First-principles data

Formula & Space group & System & Functional & Remark & Magnetic moment [μB/atom] & measured \\
\hline
tetragonal FePt$_{3}$ & I4/mmm, No. 139 & - & PBEsol+SOC & - & 0.94 & Fe0.25Pt0.75 (alloy, Fm-3m): saturation moment per atom = 0.94 μB (4.2 K, magnetization) \\
orthorhombic WRuCoNi & Pmmm, No. 47 & - & PBEsol & - & 0.17 & - \\
cubic Mn$_{3}$CdN & Pm-3m, No. 221 & - & LDA (VWN) & not the ground state & 1.78 & - \\
tetragonal TiNiIrSn & I-4m2, No. 119 & on the lattice of TiIrRhSn & PBEsol & - & 0.23 & - \\
antiperovskite Co3MgC & Pm-3m & - & PBEsol & - & 0.21 & - \\
CaInFeF6 & P3m1 & - & r2SCAN & - & 0.56 & - \\
orthorhombic MgVO$_{3}$ & Cmcm, No. 63 & -1% uniaxial strain along [001] & AM05 & - & 0.20 & - \\
tetragonal TiNiCo$_{5}$ & P4/mmm, No. 123 & - & optB86b-vdW+SOC & - & 1.05 & - \\
tetragonal BaCrNiAs$_{2}$ & I-4m2, No. 119 & +1.2% biaxial strain in the (100) plane & r2SCAN & doubtful & 0.40 & - \\
rhombohedral Au$_{2}$RuBr$_{6}$ & R-3, No. 148 & - & PBEsol & - & 0.00 & - \\
cubic WMnMoAl & F-43m, No. 216 & - & r2SCAN & - & 0.80 & - \\
cubic ZrCr$_{2}$Mn & F-43m, No. 216 & on the lattice of TiCr2Mn & PBEsol & - & 0.00 & - \\
hexagonal FeSe & P6$_{3}$/mmc, No. 194 & - & PBEsol & - & 0.83 & - \\
tetragonal FeRh$_{2}$In & P4/mmm, No. 123 & at 6 GPa & PBEsol & - & 1.05 & - \\
cubic VCu$_{3}$ & Pm-3m, No. 221 & on the lattice of VIr3 & HSE06 & - & 0.98 & - \\
cubic MnIrCoSi & F-43m, No. 216 & at 12 GPa & PBEsol+SOC & - & 1.24 & - \\
tetragonal CaVNiAs$_{2}$ & I-4m2, No. 119 & - & PBEsol & - & 0.20 & - \\
Sc2VZnN & P4/mmm & - & PBEsol & - & 0.24 & - \\
hexagonal MnCoGe & - & -1.5% uniaxial strain along [11-20] & r2SCAN & - & 1.44 & unstrained MnCoGe (Ni2In type, P63/mmc): saturation moment per atom = 0.92 μB \\
Mn2NiPt9 & P-3m1 & +1.6% biaxial strain in the (0001) plane & AM05 & - & 0.79 & - \\
monoclinic Ba$_{2}$SrNiO$_{4}$ & C2/c, No. 15 & - & LDA+U & - & 0.25 & - \\
tetragonal Co$_{2}$Pt$_{2}$IrAl & P4mm, No. 99 & on the lattice of Co2Pt2NiAl & optB86b-vdW & - & 0.55 & - \\
LiTiTe2 & P-3m1 & on the lattice of LiScTe2 & LDA & - & 0.18 & - \\
NiNbTe & P3m1 & on the lattice of NiSbTe & BEEF-vdW & - & 0.33 & - \\
SmIr2Ge2 & I4/mmm & - & PBEsol & - & 1.15 & - \\
cubic Fe$_{3}$Ge & Pm-3m, No. 221 & +0.8% biaxial strain in the (001) plane & PBEsol & - & 1.56 & unstrained Fe3Ge (cubic L1_2 (ε1), Pm-3m): saturation moment per atom = 1.65 μB (0 K) \\
tetragonal EuVNiAs$_{2}$ & I-4m2, No. 119 & - & r2SCAN & - & 1.63 & - \\
orthorhombic PrIrPt & Imma, No. 74 & -3% uniaxial strain along [100] & LDA & - & 0.65 & - \\
cubic Sm$_{2}$Rh$_{6}$BC & Fm-3m, No. 225 & - & mBEEF & doubtful: the cell isn't fully relaxed & 0.95 & - \\
cubic Ba$_{2}$ZrMnO$_{6}$ & Fm-3m, No. 225 & - & MN15-L & not the ground state & 0.30 & - \\
monoclinic Zr$_{3}$Pt$_{6}$Fe$_{2}$Co & C2/m, No. 12 & - & PBEsol+SOC & - & 0.38 & - \\
tetragonal CoPt$_{5}$Fe$_{2}$ & I4/mmm, No. 139 & - & HSEsol & - & 1.46 & - \\